| Compound | Symmetry | Case | Theory | Remark | Result | experiment |
|---|---|---|---|---|---|---|
| PdPtSi | C2/m | gold on the palladium site, 1 in 8 | PET-OMAD-S (machine-learned potential) | doubtful | energy of substitution 1.27 eV | - |
| InScYN3 | - | (010)-oriented slab, about 7 Å thick (on the ordered crystal's own axes), with Lu for the outermost Y | rev-vdW-DF2 | - | E_vac − E_CBM 3.18 eV | - |
| Cu3Se2 | P-421m | - | DFT (PBEsol) | - | DOS near EF (about ±0.2 eV) 0.827 states/eV per atom | - |
| Mo2W2Ta2As5P | Cm | - | r2SCAN meta-GGA | doubtful: it includes the strain energy of another functional's geometry | mixing energy relative to TaWMoP3 and TaWMoAs3 in the Amm2 structure 9.475 meV atom⁻¹ | - |
| rutile TiO2 | P42/mnm | - | CHGNet 0.3.0 (machine-learned potential) | - | atomic volume 10.7 Å³ per atom | volume 10.38 Å³/atom (diffraction) |
| ZrGe2Si3N8 | C2/m | - | DFT-LDA | doubtful | hole eff. mass (directional harmonic avg.) 0.877 m0 | - |
| Cs3BrI2 | Cmmm | (1 0 0)-oriented surface, 9.4 Å film | MACE-MPA-0 (machine-learned potential) | - | surface energy per unit area 0.14 J m⁻² | - |
| wurtzite ZnS | P63mc | cadmium on the zinc site, 1 in 18 | DFT-LDA | doubtful: it includes the strain energy of another functional's geometry | energy of substitution 0.58 eV | - |
| BiSbTe3 | R3m | - | r2SCAN+rVV10 | - | computed direct gap Eg,dir 0.453 eV | - |
| PbSn3Se3S | P4/mmm | - | DFT (PBEsol) | - | atomic volume 26.2 Å³ per atom | - |
| MgAl2O4 | R3m | Hg substituting for Al (4-fold site), 1 in 8 | r2SCAN meta-GGA | - | computed largest eigenvalue gap in the neighborhood of the Fermi level 2.933 eV; computed gap between the highest occupied and lowest unoccupied levels 0.000 eV | - |
| WNbSe4 | Cm | two-dimensional structure, 2 layers | r2SCAN+D3(BJ) | - | DOS near EF (about ±0.2 eV) 0.474 states/eV per atom | - |
| GeCrTe3 | R-3 | two-dimensional structure, 2 layers | DFT (PBEsol) | - | maximum site-projected spin moment 3.087 Bohr magnetons | - |
| ordered Zr0.5Ti0.5N | P4/mmm | (1 1 0)-oriented surface, 6.6 Å film | DFT (PBEsol) | - | electron work function 2.51 eV | - |
| Al2AsSb | P3m1 | neutral Sb-on-Al antisite (next to 1 As and 3 Sb), 36-atom cell | PBE+D4 | doubtful | total magnetization of the cell 0.248 Bohr magnetons; maximum site-projected spin moment 0.068 Bohr magnetons | - |
| SnHfS4 | Imma | - | optB86b-vdW | doubtful: it includes the strain energy of another functional's geometry | heat of formation -1.08 eV/atom | - |
| W5Ge3 | P63/mcm | neutral missing tungsten atom (8-fold site), 32-atom cell | DFT (PBE) | - | DOS near EF (about ±0.4 eV) 0.640 states/eV per atom | - |
| PbSnSi2Ge4 | Pm | - | DFT-LDA | - | atomic volume 25.1 Å³ per atom | - |
| ordered CoSi0.75Ge0.25 | R3 | - | SevenNet-l3i5+D3(BJ) (machine-learned potential) | - | heat of formation -0.64 eV/atom | - |
| ordered GeTe0.5Se0.5 | Pm | - | r2SCAN meta-GGA | - | mixing energy relative to GeTe and GeSe in the R3m structure 16.15 meV atom⁻¹ | - |
| stannite Cu2MnSnS4 | I-42m | Pd substituting for Cu, 12.5% Pd | DFT (PBEsol) | - | lattice parameter along the a axis 5.427 Å; unit cell dimension c 10.68 Å; ⟨dNN⟩ (dopant site, 4-fold coordination) 2.356 Å; relative change in volume per atom 0.286 % | - |
| ZrHfS2TeSe | - | two-dimensional structure | DFT (PBE) | - | ionization potential 5.26 eV | - |
| AuCuAl4 | I422 | - | PET-OMat-S (machine-learned potential) | - | C44 14.42 GPa | - |
| InGa2Sb3 | I-4m2 | (100) surface, 4.4 Å film | r2SCAN meta-GGA | - | surface energy per unit area 0.42 J m⁻² | - |
| ordered Mg0.5Cd0.5Te | P3m1 | (11-20)-oriented surface, 9.1 Å film | DFT-LDA | - | average nearest-neighbor distance ⟨dNN⟩ 2.727 Å; z_max − z_min of the slab's atomic positions 7.254 Å; shortest interatomic distance 2.701 Å | - |
| ordered In0.5Ga0.5Se | Cm | - | HSE06@PBE | - | computed bandgap energy 1.38 eV | - |
| WMoHf2O10 | Cm | neutral missing oxygen atom (site 7 of 8), 28-atom cell | r2SCAN meta-GGA | - | DOS near EF (about ±0.4 eV) 0.100 states/eV per atom | - |
| GeSi5P7N | Pm | - | PET-OMat-S (machine-learned potential) | - | heat of formation -0.21 eV/atom | - |
| Rb3Cs3Cl3IBr2 | Cmm2 | neutral rubidium interstitial, 36-atom cell, from the pure elements | PBEsol+D3(BJ) | doubtful: it includes the strain energy of another functional's geometry | E_f 2.58 eV | - |
| 2H AlCu3 martensite | - | (1 0 0)-oriented surface, 4.2 Å film | DFT-LDA | - | DOS near EF (about ±0.2 eV) 0.453 states/eV per atom | - |
| ZnCdMgO3 | Imm2 | (1 0 0)-oriented surface, 10.0 Å film | HSE06@PBE | - | ionization potential 6.72 eV | - |
| PtSnTiSe6 | Cm | - | DFT (PBE) | doubtful: it includes the strain energy of another functional's geometry | heat of formation -0.56 eV/atom | - |